At the LDA level, lonsdaleite silicon ((0001) biaxial strain, ε = +3.6%) shows a lowest zone-center optical phonon frequency (negative if imaginary) of 94.06 cm-1.
According to LDA, Ga2S3 (R-3c) (remark: doubtful: the gap is so narrow that the bands may be crossed or inverted) has a computed direct band gap of 0.236 eV. As measured, Ga2S3 (Cc) has a band gap of 3.2 eV.
At the PBEsol level, monoclinic Sr₂TiSnO₆ (C2/m) shows a computed direct band gap of 2.643 eV.
At the r2SCAN level, orthorhombic Ti₂VO₅ (Cmcm) shows a net spin moment of 0.4 μB/atom.
According to r2SCAN, orthorhombic CaCo₂O₄ (Cmcm) has a crystallographic density Dx of 5.548 g/cc, a mean nearest-neighbour distance of 1.962 Å, a lattice constant a of 2.923 Å, a b-axis length of 9.433 Å, a lattice parameter c of 9.634 Å and a shortest interatomic distance involving Co of 1.888 Å.
According to HSE06, monoclinic Bi₄PO₄Br (C2/m) (lattice parameters set to Bi₄PO₄I values) has a computed electronic band gap of 0.9 eV.
According to SCAN, GeSi9 (Cm) has a computed direct band gap of 1.160 eV.
At the LDA level, NiAs-type RhBi shows a V/N of 20 Å³/atom. Experimentally, it has a volume of 20.55 Å³/atom (diffraction).
According to PBEsol, monoclinic Ge₉SnSi₂ (Cm) has a V/N of 23 Å³/atom.
At the PBEsol level, monoclinic HfWO₄ (Pc) (under 7.5 GPa pressure) shows a V/N of 10 Å³/atom.
According to rev-vdW-DF2, tetragonal GaN₅O₁₄ (I4̄) ((001) biaxial strain, ε = +1.5%) has a computed direct band gap of 1.427 eV.
At the MACE-MPA-0 (machine-learned potential) level, orthorhombic Sc₂O₃ (scandium oxide) (Fdd2) shows a formation enthalpy of -3.6 eV/atom. Measurements on Sc2O3 (cubic, Ia-3) find a formation enthalpy of -1909 kJ/mol.
At the r²SCAN+rVV10 level, trigonal Mg₃H₄O₅ (P3̄m1) shows a computed direct band gap of 4.845 eV.
According to LDA, monoclinic RbYAl₈ (C2/m) has an average nearest-neighbor distance at the 22-coordinate Rb site of 3.679 Å.
At the revPBE+D3(BJ) level, orthorhombic InLi₃Se₂ (Cmme) shows a V/N of 30 Å³/atom.
According to HSE06@PBE, high-temperature clinoenstatite (MgSiO3) (C2/c) (+1% biaxial strain in the (010) plane, other dimensions held) has a computed electronic band gap of 6.3 eV. When unstrained MgSiO3 (enstatite, Pbca) is measured, the band gap is 8.8 eV (300 K, normal-incidence specular reflectance).
At the vdW-DF-cx level, TaMoS2Se2 (P3m1) shows a near-Fermi-level density of states (DOS, window half-width ≈ 0.2 eV) of 0.442 states/eV per atom.
According to r2SCAN, orthorhombic Nb₂O₅ (niobium pentoxide) (Pbam) (remark: doubtful: it includes the strain energy of another functional's geometry) has a formation enthalpy of -2.8 eV/atom. When Nb2O5 (phase not stated) is measured, the formation enthalpy is -1900 kJ/mol (298 K).
At the LDA level, a nanosheet of BiSbSe₂Te (under an in-plane biaxial strain of +2%) shows a lowest zone-center optical phonon frequency (negative if imaginary) of 48.02 cm-1.
At the PBE level, tetragonal MgGeSi₂As₄ (I4̄) shows a formation enthalpy of -0.1 eV/atom.
At the PBE level, tetragonal RhPtPb₄ (I422) shows a lowest zone-center optical phonon frequency (negative if imaginary) of 53.33 cm-1.
At the PET-MAD-S 1.6 (machine-learned potential) level, rhombohedral ordered Sc₀.₈In₀.₂N (R3̄m) (-1.5% axial strain in the [112̄0] direction) shows an E(ε) − E(0) of 3.096 meV/atom and a uniaxial stress (tension positive) of -5.821 GPa.
According to MS2, orthorhombic CuAsO₂ (Immm) (under 4 GPa pressure) has a computed direct band gap of 0.746 eV.
At the PET-OMat-S (machine-learned potential) level, monoclinic TiVGe₂Si₂ (C2) shows a V/N of 14 Å³/atom.
According to LDA, rhombohedral Ga₂Se₂Te (R3̄m) has a lowest zone-center optical phonon frequency (negative if imaginary) of -30.04 cm-1.
At the PBEsol level, tetragonal ordered Cs₀.₅K₀.₅F (P4/mmm) (remark: without LO-TO splitting) shows an ω_max(Γ) of 206 cm-1.
At the PBEsol level, monoclinic CuZnS₂ (C2/m) shows a formation enthalpy of -0.3 eV/atom.
According to LDA, cubic Rb₂KCrF₆ (Fm3̄m) has a V/N of 16 Å³/atom. Experimentally, it has a volume of 17.14 Å³/atom (diffraction).
According to rigid-ion Morse (force field), orthorhombic Ba₃ZrTi₂O₉ (Amm2) (-1% axial strain in the [100] direction) (remark: doubtful) has a V/N of 13 Å³/atom.
At the PBEsol level, Au (gold) shows a bulk modulus of 176 GPa. Experiment gives Au (Fm-3m) a bulk modulus of 167 GPa.
At the PBEsol level, rhombohedral TlLuS₂ (R3̄m) (+2% uniaxial deformation along [0001], cell otherwise fixed) shows an E(ε) − E(0) of 2.583 meV/atom and a uniaxial stress (tension positive) of 1.907 GPa.
According to rigid-ion Morse (force field), spinel magnesium orthosilicate (strained +3.6% in shear between [001] and [110]) (remark: without LO-TO splitting) has an ω_max(Γ) of 883 cm-1. Experiment gives unstrained Mg2SiO4 (Fd-3m) a highest zone-centre phonon of 834 cm⁻¹ (Raman).